Calculated properties

| Compound | Space group | Case | experiment | Method | Remark | Result |
|---|---|---|---|---|---|---|
| PbHfO3 | #221 | on the lattice of PbTiO3 | unstrained PbHfO3 (orthorhombic perovskite, Pbam): bulk modulus 142 GPa | PBEsol | - | bulk elastic modulus 321 GPa |
| Sr2CuO3 | #71 | - | volume 14.54 Å³/atom (diffraction) | PBE | - | average volume per atom 15 A^3/atom |
| RuIrNiAl3 | P4mm | - | - | PBE | - | ΔHf -0.8 eV per atom |
| SnGe | F-43m | - | - | PW91 | doubtful | N(E) within ~0.2 eV of EF 0.057 states/eV per atom |
| ZnMgSeTe | #156 | - | - | PBE | - | harmonic average of the effective mass of holes over crystal directions 0.341 m_e |
| SnGeSeTe | P4mm | - | - | PBE | - | lowest zone-center optical phonon frequency (negative if imaginary) 38.00 cm^-1 |
| AuInSe2 | #156 | on the lattice of AuInS2 | - | PBEsol | - | N(E) within ~0.2 eV of EF 0.192 states/eV per atom; ⟨vF⟩ 3.643 10⁵ m/s |
| SnHfSiO6 | P2 | +3% uniaxial strain along [010], other dimensions held | - | PBEsol | doubtful | harmonic average of the effective mass of holes over crystal directions 3.175 m_e |
| Fe7Ru | #187 | at 8 GPa | - | PET-OMat-S (machine-learned potential) | - | average volume per atom 10 A^3/atom |
| MnCl2 | C2/m | - | - | HSE06 | - | computed band gap 4.9 eV |
| NbMoSe4 | - | isolated sheet, +0.75% biaxial strain in its plane | - | PBE | - | mean nearest-neighbour (NN) spacing 2.570 angstrom; vertical distance between the top and bottom atoms 3.354 angstrom; shortest Se nearest-neighbour distance 2.561 angstrom; largest Se–ligand distance in the first coordination shell 2.615 angstrom |
| Bi4O4Cl3Br | #38 | +1.5% biaxial strain in the (001) plane | - | PBE+D3(BJ) | - | E_strained − E_unstrained 3.657 meV per atom; mean in-plane stress (negative in compression) 2.050 GPa |